Computed values

Q: What does DFT-r2SCAN give for Ba2LaBiO6 (space group C2/m, monoclinic)?
A: The volume per atom is 17.0 Å³ per atom.

Task: estimate the DFT (LDA) result for RuPd3 (space group Pm-3m, cubic).
Answer: volume per atom 13.9 Å³ per atom

Q: What does optPBE-vdW give for Sc2In2S (space group R-3m, rhombohedral) (-1.5% [11-20] uniaxial strain)?
A: The volume per atom is 22.9 Å³ per atom.

Q: What does PET-OMat-S (machine-learned potential) give for Al6MoWCo4 (space group I4/mmm, tetragonal)?
A: The volume per atom is 12.8 Å³ per atom.

Q: What does r2SCAN+D3(BJ) give for Rb2NbSeCl5 (space group I4mm, tetragonal)?
A: The volume per atom is 28.2 Å³ per atom.

Q: What does PET-OMat-S (machine-learned potential) give for VRu3O8 (space group Immm)?
A: The volume per atom is 10.7 Å³ per atom.

Task: estimate the HISS result for HgSn3Te3Se (space group Amm2, orthorhombic).
Answer: volume per atom 31.6 Å³ per atom

Q: What does r2SCAN+rVV10 give for HfTiSe2Te2 (space group P2/m, monoclinic)?
A: The volume per atom is 26.7 Å³ per atom.

Task: estimate the DFT (LDA) result for ordered Sn0.5Ge0.25Si0.25 (space group C2/m, monoclinic).
Answer: volume per atom 26.2 Å³ per atom

Q: What does r2SCAN+rVV10+SOC give for ZrNb2Se4Te2 (space group P3m1, trigonal)?
A: The volume per atom is 24.7 Å³ per atom.

Task: estimate the r2SCAN+SOC result for Hf4PtPd (space group P4/mmm) (+2.4% uniaxial strain along [001]).
Answer: volume per atom 19.3 Å³ per atom

Q: What does DFT-r2SCAN give for Mg3ZnSeTe3 (space group Cm) (+0.75% biaxial strain in the (100) plane)?
A: The volume per atom is 30.9 Å³ per atom.

Q: What does rVV10 give for mercury selenide (HgSe) (space group C2, monoclinic)?
A: The volume per atom is 27.6 Å³ per atom.
In the lab, HgSe (F-43m) shows a volume of 28.07 Å³/atom (diffraction).

Task: estimate the DFT-HSE06 result for In4NP3 (space group R3m).
Answer: volume per atom 23.0 Å³ per atom

Task: estimate the DFT-PBEsol result for Nb2MoO8 (space group P1, triclinic) (biaxial ε_∥ = +1.6%, (001) plane).
Answer: volume per atom 14.2 Å³ per atom

Task: estimate the PET-MAD-S 1.6+D3(BJ) (machine-learned potential) result for barium zirconate (BaZrO3) (space group Imma, orthorhombic).
Answer: volume per atom 14.7 Å³ per atom
In the lab, BaZrO3 (Pm-3m) shows a volume of 14.73 Å³/atom (diffraction).

Task: estimate the revTPSS result for Al3BSb4 (space group Amm2, orthorhombic).
Answer: volume per atom 26.5 Å³ per atom

Q: What does AM05 give for Ta2Nb2CN (space group P3m1, trigonal) (biaxial ε_∥ = +2%, (11-20) plane)?
A: The volume per atom is 13.8 Å³ per atom.

Task: estimate the DFT-PBEsol result for InGaAl2N4 (space group Cm, monoclinic).
Answer: volume per atom 11.9 Å³ per atom

Task: estimate the PET-OMat-S (machine-learned potential) result for ordered Mg0.75Zn0.25O (space group C2/m, monoclinic) (biaxial ε_∥ = +0.8%, (010) plane).
Answer: volume per atom 9.9 Å³ per atom

Q: What does HSE06+D3 give for lithium iodide (LiI) (space group P-3m1, trigonal) (+0.5% [1-100] uniaxial strain)?
A: The volume per atom is 32.5 Å³ per atom.
Experiment gives unstrained LiI (Fm-3m) a volume of 27.00 Å³/atom (diffraction).

Q: What does DFT-r2SCAN give for CuAl3As2Te2 (space group P-4m2)?
A: The volume per atom is 25.0 Å³ per atom.

Q: What does rSCAN give for Hf3TiRh4P4 (space group P-43m)?
A: The volume per atom is 16.9 Å³ per atom.

Q: What does BLYP give for Ba2TaO4 (space group I4/mmm, tetragonal) (under 4 GPa)?
A: The volume per atom is 16.4 Å³ per atom.

Q: What does DFT-r2SCAN give for ZnZrNi2 (space group P4/mmm, tetragonal)?
A: The volume per atom is 14.0 Å³ per atom.

Q: What does DFT (LDA) give for ZrHfGeS6 (space group P3m1)?
A: The volume per atom is 19.8 Å³ per atom.

Task: estimate the PET-OMAD-S (machine-learned potential) result for CsRbPbZn2S4 (space group Cm, monoclinic).
Answer: volume per atom 26.2 Å³ per atom

Task: estimate the SOGGA result for Nb2ZrC3 (space group Immm, orthorhombic).
Answer: volume per atom 11.4 Å³ per atom

Task: estimate the LAK result for TaNi2Al (space group Fm-3m).
Answer: volume per atom 13.5 Å³ per atom

Task: estimate the DFT-r2SCAN result for RhIn2 (space group Cmc21, orthorhombic) (+3% [001] uniaxial strain).
Answer: volume per atom 22.2 Å³ per atom

Q: What does MACE-MPA-0 (machine-learned potential) give for Ba2SnTe3 (space group C2/m, monoclinic)?
A: The volume per atom is 40.5 Å³ per atom.

Q: What does DFT (LDA) give for BaCuNiGa (space group R3m, rhombohedral)?
A: The volume per atom is 20.3 Å³ per atom.